Compound & Symmetry & System & Functional & Remark & Highest zone-center phonon frequency [cm⁻¹] & experimental value \\
\hline
Sr2HgGe & Fm-3m & - & DFT (LDA) & without LO-TO splitting & 126 & - \\
Cs₂ClBr & No. 123 & - & DFT-r2SCAN & without LO-TO splitting & 90 & - \\
RbNa2YCl6 & R3 & - & DFT-r2SCAN & without LO-TO splitting & 265 & - \\
SrAg2PbCl6 & R-3 & - & DFT-PBEsol & without LO-TO splitting & 227 & - \\
Cr3Si-type Zr₃Hg & - & - & DFT-PBEsol & without LO-TO splitting & 254 & - \\
CsKH₂S₂ & No. 6 & +2% biaxial strain in the (100) plane & DFT-PBEsol & without LO-TO splitting & 2556 & - \\
Pt-Cu-Ni compound Pt₂Cu₅Ni & No. 139 & +2% biaxial strain in the (100) plane & EAM (force field) & without LO-TO splitting & 280 & - \\
Mg-Ru-Pt-Cu compound Mg₂RuPtCu₄ & No. 139 & - & SevenNet-l3i5 (machine-learned potential) & without LO-TO splitting & 317 & - \\
chalcopyrite zinc germanium phosphide & - & +1% biaxial strain in the (110) plane & DFT-HSE06 & without LO-TO splitting & 394 & unstrained ZnGeP2 (I-42d): highest zone-centre phonon 399 cm⁻¹ (optical phonon spectroscopy) \\
L12 MnNi3 & Pm-3m & -0.8% biaxial strain in the (001) plane & MACE-MPA-0 (machine-learned potential) & without LO-TO splitting & 269 & - \\
cadmium scandium zirconium oxide (CdSc₂ZrO) & No. 123 & on the lattice of MgSc2ZrO & DFT-r2SCAN & without LO-TO splitting & 457 & - \\
RbClF & I4/mmm & - & DFT-r2SCAN & without LO-TO splitting & 425 & - \\
magnesium zinc selenide (Mg₃Zn₂Se₅) & No. 166 & - & MACE-MPA-0 (machine-learned potential) & without LO-TO splitting & 314 & - \\
LaRu2In2B & P4/mmm & - & DFT-HSE06 & without LO-TO splitting & 461 & - \\
CdPb2Zn2Se5 & R3m & - & DFT-r2SCAN & without LO-TO splitting & 205 & - \\
Ba₄As₂ClBr & No. 10 & - & DFT-PBEsol & without LO-TO splitting & 151 & - \\
BeZnTe2 & P-4m2 & +1.6% uniaxial strain along [110] & DFT-PBEsol & without LO-TO splitting & 466 & - \\
cadmium mercury telluride (CdHgTe₂) & No. 122 & - & DFT-r2SCAN & without LO-TO splitting & 149 & - \\
Co2AlSi2 & P-3m1 & +1.5% biaxial strain in the (10-10) plane & HSE12s & without LO-TO splitting & 421 & - \\
BeZn₄S₂Se₃ & No. 160 & - & DFT-HSE06 & without LO-TO splitting & 554 & - \\
cesium zinc bismuth arsenide (CsZn₄BiAs₂) & No. 123 & +2% uniaxial strain along [001] & DFT-r2SCAN & without LO-TO splitting & 213 & - \\
HgZn₄S₂Se₃ & No. 160 & - & DFT-r2SCAN & without LO-TO splitting & 330 & - \\
CrGeS₂ & No. 166 & - & DFT-PBEsol & not the ground state; without LO-TO splitting & 345 & - \\
gallium vanadate (GaVO₄) & No. 88 & - & DFT-r2SCAN & without LO-TO splitting & 863 & - \\
Ba3HfZrTiO9 & P3m1 & - & PET-OMat-S+D3(BJ) (machine-learned potential) & without LO-TO splitting & 776 & - \\
Sc4AuZn3 & P4/mmm & - & PET-MAD-S 1.6 (machine-learned potential) & without LO-TO splitting & 233 & - \\
Ti-Ta-Nb-Rh compound TiTaNbRh & No. 216 & - & DFT-PBEsol & without LO-TO splitting & 246 & - \\
fluorine (F) & No. 69 & at 2 GPa & SevenNet-l3i5+D3(BJ) (machine-learned potential) & doubtful: it relaxed to a cell whose proportions differ from the given one's by over 8%; without LO-TO splitting & 826 & - \\
LaRuRhP2 & I-4m2 & - & DFT-PBEsol & without LO-TO splitting & 391 & - \\
Y-In-Al compound Y₄InAl & No. 187 & - & PET-OMat-S (machine-learned potential) & without LO-TO splitting & 223 & - \\
dihafnium sulfide (Hf₂S) & No. 194 & +1.2% biaxial strain in the (10-10) plane & DFT-r2SCAN & without LO-TO splitting & 304 & - \\
AgNCO & No. 63 & -0.8% biaxial strain in the (010) plane & rVV10 & without LO-TO splitting & 2095 & - \\